First-principles data

KRhF6 in R-3, at 20 GPa by MS0 → highest spin moment of any atom 1.191 Bohr magnetons
NbAl2Mn3 in P4/mmm, at the lattice parameters of HfAl2Mn3 by rev-vdW-DF2+SOC (remark: doubtful: the result may owe much to the strain of another method's geometry) → highest spin moment of any atom 2.880 Bohr magnetons
MnNbAl in P63/mmc, at the lattice parameters of TiNbAl by PBEsol+SOC → highest spin moment of any atom 2.920 Bohr magnetons, maximum absolute local orbital moment 0.032 Bohr magnetons
PuCl3 in P63/m by GGA-PBEsol → highest spin moment of any atom 4.740 Bohr magnetons
SrNiP in P-6m2, at the lattice parameters of SrPtP by AM05 (remark: doubtful) → highest spin moment of any atom 0.000 Bohr magnetons
MnSiO3 in Pmma by PBEsol+SOC (remark: not the ground state) → highest spin moment of any atom 4.433 Bohr magnetons, maximum absolute local orbital moment 0.001 Bohr magnetons
AcCuTeO6 in P312, shear strain of +2.4% between the [11-20] and [0001] directions by PBEsol0 → highest spin moment of any atom 1.020 Bohr magnetons
La2GdAl3Te6 in P1 by TPSSh → highest spin moment of any atom 6.792 Bohr magnetons
CoZnI3Br in P1 by LDA → highest spin moment of any atom 2.239 Bohr magnetons
SrCu3O4 in Cmmm by r2SCAN+D3(BJ)-ATM → highest spin moment of any atom 0.573 Bohr magnetons
GeCu2O4 in C2/c, +2.4% uniaxial strain along [100] by LDA → highest spin moment of any atom 0.000 Bohr magnetons; vs measured: unstrained GeCu2O4 (I41/amd): ordered moment 0.89 μB (for Cu, 2 K, neutron powder diffraction)
WVS3Te in P3m1 by HSE03 → highest spin moment of any atom 1.227 Bohr magnetons
paramontroseite VO2 in Pnma by HISS → highest spin moment of any atom 0.874 Bohr magnetons
Ba4CoCuO6 in C2/m by sX-LDA (remark: doubtful) → highest spin moment of any atom 2.779 Bohr magnetons
RbGdIn2I6 in R3 by PBEsol+U+SOC → highest spin moment of any atom 6.847 Bohr magnetons, maximum absolute local orbital moment 0.006 Bohr magnetons
Cu2CoGeSe4 in I-42m by PBEsol+SOC → highest spin moment of any atom 1.780 Bohr magnetons, maximum absolute local orbital moment 0.145 Bohr magnetons
wolframite NiWO4, +1.5% equibiaxial strain in (100) by r2SCAN+rVV10 (remark: not the ground state) → highest spin moment of any atom 1.697 Bohr magnetons; vs measured: NiWO4 (P2/c): ordered moment 2.25 μB (for Ni, by neutron diffraction, on a single crystal)
ZrVBr6 in P-31m by LDA → highest spin moment of any atom 2.239 Bohr magnetons
SrLaFe2O6 in Fm-3m by M06-SX → highest spin moment of any atom 4.067 Bohr magnetons
CaMnS2O8 in C2/m, at the lattice parameters of CaCoS2O8 by B3LYP → highest spin moment of any atom 4.403 Bohr magnetons
Sr2MnZnO2Se2 in Cm by GGA-PBEsol → highest spin moment of any atom 3.578 Bohr magnetons
stannite-type CuMn2InSe4 in I-42m, -1.5% equibiaxial strain in (001) by LDA → highest spin moment of any atom 4.534 Bohr magnetons
Ba2V3O9 in P21, under biaxial strain of +1% in the (001) plane, other dimensions fixed by HSE → highest spin moment of any atom 0.781 Bohr magnetons, ΔE vs. the undeformed cell 1.218 meV/atom, mean biaxial stress (tension positive) 1.270 GPa
2H-VSe2 in P63/mmc by LDA → highest spin moment of any atom 0.426 Bohr magnetons
Ce6Ga2ON in Fm-3m by MS-PBEl → highest spin moment of any atom 0.625 Bohr magnetons
SrCuO6I in P312 by PBEsol+SOC → highest spin moment of any atom 0.874 Bohr magnetons, maximum absolute local orbital moment 0.074 Bohr magnetons
VPb2I6 in C2/m by rMS-RPBEl → highest spin moment of any atom 2.675 Bohr magnetons
Li3UO4 in I4/mmm, uniaxial strain ε = +3% along [100] by GGA-PBEsol → highest spin moment of any atom 0.780 Bohr magnetons, ΔE vs. the undeformed cell 5.447 meV/atom, uniaxial normal stress (compression negative) 5.424 GPa
TiWS2Te2 in P-6m2, uniaxial strain ε = +2% along [11-20] by HSEsol → highest spin moment of any atom 0.090 Bohr magnetons
alpha-AuO2F6 by PBEsol+SOC → highest spin moment of any atom 0.435 Bohr magnetons, maximum absolute local orbital moment 0.002 Bohr magnetons
Zn2Mn2S3Te in Pm by r²SCAN → highest spin moment of any atom 4.252 Bohr magnetons
MoN2F4 in P-1, at 4 GPa by r2SCAN+rVV10 → highest spin moment of any atom 1.199 Bohr magnetons